DFT results

Crystal  Symmetry  System  Theory  Remark  Result  experiment
orthorhombic MgAlB2C2  Pmm2  -  DFT-PBEsol  -  volume 10.6 A^3/atom  -
monoclinic ZnSiS3  Cc  -1.5% uniaxial strain parallel to [001]  SevenNet-l3i5 (machine-learned potential)  -  volume 21.7 A^3/atom  -
trigonal HfZr2CN2  P3m1  4 GPa  DFT-PBE  -  volume change -1.567 %  -
trigonal Ba2ZrVS6  P-3m1  -1.5% biaxial strain parallel to (11-20)  CHGNet 0.3.0 (machine-learned potential)  -  E_strain 1.693 meV/atom; mean in-plane stress σ∥ (positive = tensile) -0.702 GPa  -
orthorhombic MgCdZn2O4  Amm2  +1.6% uniaxial strain parallel to [010]  HSE06@PBE  -  calculated band gap Eg 2.26 eV  -
FeGaO2Br2  -  2D sheet, same cell size and shape as FeGaO2Cl2  PBE+U  doubtful  electron affinity χ 4.62 eV  -
monoclinic Bi2FeAlO6  C2/m  2 GPa  DFT-PBEsol  -  a-axis length 5.439 Å; b 5.291 Å; c lattice constant 7.573 Å; crystallographic density Dx 9.095 g/cc; average distance from each atom to its closest neighbor 1.963 Å; distance from aluminum to the closest atom in its first coordination shell 1.872 Å  -
orthorhombic W2MoSi6  C222  -0.5% uniaxial strain parallel to [001]  DFT-HSE06  -  calculated minimum vertical band gap 0.979 eV  -
cubic nickel  Fm-3m  6 GPa  DFT-r2SCAN  -  volume 10.3 A^3/atom  Ni (Fm-3m) at ambient pressure: volume = 10.94 Å³/atom (293 K, diffraction)
tetragonal Sr2RuTaO6  P4/mmm  -  DFT-HSE06  -  largest local magnetic moment (spin contribution) 0.822 Bohr magnetons  -
trigonal Cd6SeSTe4  P3  -1.2% uniaxial strain parallel to [1-100]  Stillinger-Weber (force field)  -  E_strain 0.877 meV/atom; tension-positive uniaxial stress -0.746 GPa  -
monoclinic Sc2GaAl3N6  C2/m  ordered C2/m structure with 43% unlike-atom pairs  LAK  doubtful: it includes the strain energy of another functional's geometry  total energy minus that of the C2/m configuration in which 57% of pairs are unlike -32.04 meV/atom  -
monoclinic LaScBr4Cl2  Pm  -1.5% uniaxial strain parallel to [001]  DFT (LDA)  doubtful: the cell may not be fully relaxed  me* 2.07 m_0  -
SnPtS4  P2/m  -1% biaxial strain in the (001) plane  PET-OMAD-S+D3(BJ) (machine-learned potential)  -  volume 18.3 A^3/atom  -
tetragonal Ba2ZrTiO6  P4/mmm  +3% biaxial strain parallel to (100)  DFT-PBEsol  -  me* 0.63 m_0  -
orthorhombic In3GaN2As2  Pmm2  -  PET-MAD-S 1.6 (machine-learned potential)  -  formation enthalpy -0.08 eV/atom  -
orthorhombic Sn2Si  Imm2  -  DFT-r2SCAN  -  crystallographic density Dx 4.958 g/cc; average distance from each atom to its closest neighbor 2.638 Å; a-axis length 4.371 Å; b 13.12 Å; c lattice constant 6.201 Å; mean bond length between the Sn site and its 4 nearest neighbours 2.715 Å  -
MgBr2  R-3m  -  DFT (LDA)  -  calculated minimum vertical band gap 4.063 eV  MgBr2 (P-3m1): band gap = 8.2 eV
InGaAl2As2Sb2  C2  -  SevenNet-l3i5 (machine-learned potential)  -  bulk modulus 53 GPa  -
orthorhombic strontium titanate  Amm2  -  DFT-PBE  -  volume 12.3 A^3/atom  SrTiO3 (Pm-3m): volume = 11.91 Å³/atom (diffraction)
tetragonal lithium nitride hydride  I41/a  -  MACE-MPA-0 (machine-learned potential)  -  volume 9.8 A^3/atom  volume = 9.79 Å³/atom (293 K, diffraction)
trigonal Ge2ScGaTe5  P3m1  -  rev-vdW-DF2  -  mean density of states in a window of roughly ±0.2 eV centred on EF 0.385 states/eV per atom  -
InNbO2Te2  P21  +1% uniaxial strain along [001]  PET-OMat-S (machine-learned potential)  -  E_strain 0.251 meV/atom; tension-positive uniaxial stress 0.381 GPa  -
Sn3SiO8  R-3  +0.5% biaxial strain in the (0001) plane  optB88-vdW  -  calculated band gap Eg 0.58 eV  -